L12 Pt3Ga (Pm-3m): calculated and measured properties

Formation energy
- calculated, RPA@r²SCAN: -0.484 eV/atom
- calculated, LAK: -0.434 eV/atom
- calculated, WC: -0.441 eV/atom
- calculated, DFT-PBEsol: -0.455 eV/atom
- calculated, PET-MAD-S 1.6 (machine-learned potential): -0.466 eV/atom
- calculated, SevenNet-l3i5 (machine-learned potential): -0.448 eV/atom
- calculated, DFT-HSE06: -0.59 eV/atom
- calculated, BEEF-vdW: -0.414 eV/atom
- calculated, DFT-PBE: -0.433 eV/atom
- calculated, MACE-MPA-0 (machine-learned potential): -0.443 eV/atom
- calculated, DFT-r2SCAN: -0.459 eV/atom
- calculated, PET-OMAD-S (machine-learned potential): -0.45 eV/atom
- calculated, PET-OMat-S (machine-learned potential): -0.437 eV/atom
- calculated, PBE+rVV10L: -0.442 eV/atom
- measured: -165 kJ/mol, or -0.428 eV/atom (formation enthalpy, powder, direct synthesis calorimetry at 1373 K)

Lattice constant a
- calculated, DFT (LDA): 3.871 Å
- calculated, DFT-PBEsol: 3.889 Å
- calculated, DFT-r2SCAN: 3.908 Å
- calculated, DFT-PBE: 3.941 Å
- measured: 3.892 Å (γ', AuCu3 type)
- measured: 3.893 Å (L1_2)